We ran r²SCAN on tetragonal ZrZnAlGe (110) in I-4m2, no. 119 and found that its specific surface energy is 1.4 J m-2.
When Nb3Au in P4/mmm is calculated with r²SCAN, the volume per atom is 18 Å³ per atom. In experiments on Nb3Au (Pm-3n), the volume is 17.56 Å³/atom (diffraction).
When the (121) surface of Mo2C in Pbcn is calculated with r²SCAN, the specific surface energy is 2.8 J m-2.
When tetragonal Ba$_{2}$AgTaO$_{5}$ in P4/mmm, no. 123 is calculated with r²SCAN, the calculated band-gap energy is 1.2 eV.
When triclinic Ba$_{16}$AgHf$_{3}$O$_{24}$ in P-1, no. 2 is calculated with r2SCAN0, the volume per atom is 18 Å³ per atom.
When tetragonal ZnTaSbO$_{6}$ (110) in P4$_{2}$nm, no. 102 is calculated with r²SCAN, the valence band maximum below the vacuum level is 7.5 eV.
When Tm3GaO6 in Cmc21 is calculated with r²SCAN, the volume per atom is 13 Å³ per atom.
We ran r2SCAN+rVV10 on orthorhombic NaLiGa$_{4}$ in Immm, no. 71 and found that its net magnetic moment μ is 0.0 μB per atom.
When triclinic CsK$_{3}$Sn$_{2}$Cl$_{8}$ in P1, no. 1 is calculated with r2SCAN+rVV10, the net magnetic moment μ is 0.0 μB per atom.
We ran vdW-DF3-opt2 on orthorhombic Pb$_{5}$Sn$_{5}$Se$_{9}$S in Pmc2$_{1}$, no. 26 and found that its calculated band-gap energy is 0.5 eV.
When tetragonal AgCdBeBS$_{4}$ in I-4, no. 82 is calculated with r2SCAN+rVV10, the volume per atom is 17 Å³ per atom.
When triclinic KV$_{2}$Mo$_{2}$O$_{8}$(AsO$_{4}$) in P-1, no. 2 is calculated with r2SCAN+rVV10, the net magnetic moment μ is 0.0 μB per atom.